[HSEsol] monoclinic BiSe4V [No. 11], starting from the P21 structure: calculated E_g (direct) = 1.512 eV
[GGA-PBEsol] monoclinic NbS5Ta [No. 10]: calculated E_g (direct) = 0.486 eV
[GGA-PBEsol] 27R-silicon carbide, biaxially strained by +2.4% in the (0001) plane, cell otherwise fixed: calculated E_g (direct) = 3.017 eV; vs expt.: unstrained SiC (cubic, F-43m): smallest direct gap = 6.0 eV (300 K)
[GGA-PBEsol] RbMg4YAs4 [P2/m]: calculated E_g (direct) = 0.822 eV
[GGA-PBE] MgHg3Zn2S6 [P3m1], -1.5% uniaxial strain along [0001]: calculated E_g (direct) = 0.360 eV
[GGA-PBE] tetragonal O6SnSr2Ti [No. 123]: calculated E_g (direct) = 3.063 eV
[DFT-LDA] rhombohedral Li2O6TaV [No. 146], fixed Li2TaNbO6 cell: calculated E_g (direct) = 2.433 eV
[PBEsol0] pyrochlore indium germanate, biaxial ε_∥ = +1%, (110) plane: calculated E_g (direct) = 3.637 eV; vs expt.: unstrained In2Ge2O7 (C2/m): band gap = 4.43 eV
[WC] Sr2ScNbO6 [I4/m], +3% uniaxial strain along [100], other dimensions held: calculated E_g (direct) = 2.837 eV
[GGA-PBE] orthorhombic BaO6PbZr2 [No. 25], uniaxial strain ε = +3% along [001]: calculated E_g (direct) = 3.779 eV
[GGA-PBE] hexagonal Cs5LiS3 [No. 189], under an applied pressure of 2 GPa: calculated E_g (direct) = 1.604 eV
[r2SCAN meta-GGA] tetragonal Ba2InNbO6 [No. 123]: calculated E_g (direct) = 1.785 eV
[DFT-LDA] FeAlO3 [R32], at 2 GPa: calculated E_g (direct) = 0.893 eV
[GW (G₀W₀@PBE)] TiNiSi [F-43m], +0.8% uniaxial strain along [111]: calculated E_g (direct) = 2.018 eV
[HSE06@PBE] beta-silicon nitride, biaxial ε_∥ = -0.8%, (10-10) plane: calculated E_g (direct) = 6.148 eV; vs expt.: unstrained Si3N4 (Fd-3m): band gap = 5.05 eV
[HSE06 hybrid DFT] tetragonal Al2LaO6Y [No. 121], uniaxial strain ε = +0.8% along [100]: calculated E_g (direct) = 5.217 eV
[DFT-LDA] orthorhombic O3PbSn [No. 38]: calculated E_g (direct) = 2.705 eV; vs expt.: O3PbSn (Fd-3m): band gap = 2.8 eV (powder, UV-vis diffuse reflectance)
[PBE0] monoclinic Ge2O6Ti [No. 5], biaxially strained by +2.25% in the (001) plane, cell otherwise fixed: calculated E_g (direct) = 6.797 eV
[PBE+D3(BJ)] trigonal As6Ga5In [No. 156], uniaxial strain ε = -3% along [0001] (remark: doubtful: the gap is so narrow that the bands may be crossed or inverted): calculated E_g (direct) = 0.116 eV
[HSE06@PBE] ZnSnGe2O7 [C2]: calculated E_g (direct) = 4.196 eV
[GW (G₀W₀@PBE)] monoclinic AlGa3N4 [No. 6], biaxial ε_∥ = -1.5%, (001) plane: calculated E_g (direct) = 3.821 eV; vs expt.: AlGa3N4 (alloy, P63mc): band gap = 3.95 eV (film, 106 nm, 300 K, spectroscopic ellipsometry)
[HSE06 hybrid DFT] ScInN2 [Pna21]: calculated E_g (direct) = 3.267 eV
[WC] monoclinic BaSrTi2O6 (BST50) [No. 8], shear strain of +3% between the [100] and [010] directions: calculated E_g (direct) = 2.282 eV; vs expt.: BaSrTi2O6 (alloy, Pm-3m): smallest direct gap = 3.96 eV (film, optical transmittance)
[HSE06@PBE] orthorhombic As2Ga3P [No. 44], shear strain of +2.25% between the [010] and [100] directions: calculated E_g (direct) = 1.663 eV